- Sr5Nb4O15 in P-3c1: HSE06 εs 80; vs measured: static permittivity 40 (polycrystal, 93% dense, microwave resonator)
- rock-salt rubidium chloride: HSEsol εs 5; vs measured: static permittivity 4.92 (298 K)
- zinc-blende boron phosphide in F-43m, #216: revPBE+D3 εs 9; vs measured: static permittivity 11 (zincblende, 300 K)
- CaV2O6 in C2/m: B3LYP (remark: it relaxed far from the starting structure) εs 10; vs measured: static permittivity 10.2 (ceramic, microwave frequency)
- BeAlSiO4(OH) in P2_1/c, #14: HSEsol εs 6; vs measured: static permittivity 6.64 (a mean over directions, by parallel-plate capacitance, on a single crystal)
- rock-salt barium oxide: PBE0 εs 61; vs measured: static permittivity 34 (at 248 and 333 K, 600 MHz)
- 3C-silicon carbide: BLYP εs 10; vs measured: static permittivity 9.7 (3C, 298 K)
- Be2(BO3)(OH) in Pbca: r2SCAN+rVV10 εs 5
- spinel cadmium chromium sulfide: r2SCAN+D3, with HSE06's ε∞ (remark: D3 may have made this false) εs 10; vs measured: static permittivity 9.79 (spinel, 300 K)
- inverse spinel copper ferrite in Imma, #74: r2SCAN+D4, with HSE06's ε∞ εs 19; vs measured: CuFe2O4 (phase not stated): static permittivity 9.29 (298 K, at 6.6 cm wavelength, quenched from 1000 °C)
- AlSb in F-43m: r2SCAN0 εs 10; vs measured: static permittivity 11.21 (cubic)
- indium(III) telluride in Imm2, #44: r2SCAN+rVV10 εs 13; vs measured: In2Te3 (α, F-43m): static permittivity 16